First-principles data

According to r2SCAN0, SrMo2O4 (space group I4_1/amd) has a net magnetic moment μ of 0.00 μ_B/atom.

According to HSE03, Mn2FePb (space group F-43m) (remark: not the ground state) has a net magnetic moment μ of 2.94 μ_B/atom.

According to r²SCAN, CaCr2As2 (space group P-3m1) (remark: not the ground state) has a net magnetic moment μ of 1.60 μ_B/atom.

According to HSE, GdMnFeSi2 (space group I-4m2) has a net magnetic moment μ of 2.75 μ_B/atom.

At the AM05 level, Sc3TiCu4 (space group P4/mmm) shows a net magnetic moment μ of 0.11 μ_B/atom.

According to r2SCAN+rVV10, Sr2MnSnO6 (space group I4/m) (-2.4% biaxial strain in the (001) plane) has a net magnetic moment μ of 0.30 μ_B/atom.

At the r²SCAN level, Mg4CoNiO6 (space group C2/m) shows a net magnetic moment μ of 0.42 μ_B/atom.

At the rVV10 level, ordered VI0.25Br1.75 (space group P3m1) (remark: not the ground state) shows a net magnetic moment μ of 1.00 μ_B/atom.

According to r2SCAN+SOC, Y3Co2Ga (space group P4/mmm) (remark: doubtful) has a net magnetic moment μ of 0.24 μ_B/atom.

In the lab, ZrCo2Al (Fm-3m) shows a saturation moment per atom of 0.1975 μB. According to r2SCAN+rVV10, ZrCo2Al (space group I4/mmm) has a net magnetic moment μ of 0.25 μ_B/atom.

According to HSE, V2Al3Zn3 (space group C222) has a net magnetic moment μ of 0.38 μ_B/atom.

At the r²SCAN level, V3In (space group Pm-3n) (on the lattice of Ta3In) shows a net magnetic moment μ of 0.75 μ_B/atom.

According to GGA-PBEsol, MoFe2ScN (space group P4/mmm) has a net magnetic moment μ of 0.00 μ_B/atom.

According to GGA-PBEsol, Sm2ZnAl (space group P4/mmm) has a net magnetic moment μ of 2.99 μ_B/atom.

At the r²SCAN level, LaMnFeSn2 (space group I-4m2) (remark: not the ground state) shows a net magnetic moment μ of 1.33 μ_B/atom.

According to rVV10+SOC, CrGa2O4 (space group P-3m1) has a net magnetic moment μ of 0.48 μ_B/atom.

In the lab, unstrained Ni0.75Au0.25 (alloy, Fm-3m) shows a saturation moment per atom of 0.32 μB (quenched solid solution, from saturation magnetisation extrapolated to 0 K). At the GGA-PBEsol level, AuNi3 (space group Pm-3m) (on the lattice of AuCu3) shows a net magnetic moment μ of 0.37 μ_B/atom.

At the r²SCAN level, Gd2O2S (gadolinium oxysulfide) (space group P-3m1) (on the lattice of Er2O2S) shows a net magnetic moment μ of 2.80 μ_B/atom.

According to r²SCAN, Ca2MnN2 (space group C2/m) (remark: not the ground state; doubtful: the cell isn't fully relaxed) has a net magnetic moment μ of 0.58 μ_B/atom.

At the GGA-PBEsol level, La2Cr4Si3GeC2 (space group I4mm) shows a net magnetic moment μ of 0.08 μ_B/atom.

At the HISS level, FeCoNi2 (space group P4/mmm) (-2% biaxial strain in the (001) plane) (remark: doubtful: it relaxed to a cell whose proportions differ from the given one's by over 8%) shows a net magnetic moment μ of 1.61 μ_B/atom.

According to LDA (VWN), Nd2AuZnSi2 (space group P-6m2) (at 6 GPa) has a net magnetic moment μ of 1.17 μ_B/atom.

According to SCAN+rVV10, Sc2IrCo (space group Fm-3m) has a net magnetic moment μ of 0.15 μ_B/atom.

According to optB86b-vdW+SOC, La2FeAlO6 (space group I4/m) (+3% biaxial strain in the (001) plane, other dimensions held) (remark: not the ground state) has a net magnetic moment μ of 0.50 μ_B/atom.

According to PBEsol+SOC, CsCl-type cobalt monosilicide (space group Pm-3m) (+1% uniaxial strain along [001]) has a net magnetic moment μ of 0.23 μ_B/atom.

In the lab, MnGe (cubic B20 (FeSi type), P213) at ambient pressure shows a saturation moment per atom of 1 μB (ceramic, high-field magnetisation). According to r²SCAN, B20-type manganese monogermanide (at 15 GPa) has a net magnetic moment μ of 1.06 μ_B/atom.

At the HSE03 level, Rh2Ni3 (space group Immm) (-1.5% biaxial strain in the (100) plane) shows a net magnetic moment μ of 1.05 μ_B/atom.

At the DFT-LDA level, Ti4CoAg (space group P4/mmm) shows a net magnetic moment μ of 0.00 μ_B/atom.

According to r²SCAN, LaTi2In3 (space group P4/mmm) (on the lattice of LaSc2In3) has a net magnetic moment μ of 0.34 μ_B/atom.

According to PBEsol+SOC, Ba2LaRuO6 (space group P-1) (at 16 GPa) (remark: not the ground state) has a net magnetic moment μ of 0.29 μ_B/atom.

At the r2SCAN+SOC level, FeMn4 (space group I4/m) shows a net magnetic moment μ of 0.00 μ_B/atom.

At the LDA+U+SOC level, EuP2O4I (space group P4/mmm) shows a net magnetic moment μ of 0.78 μ_B/atom.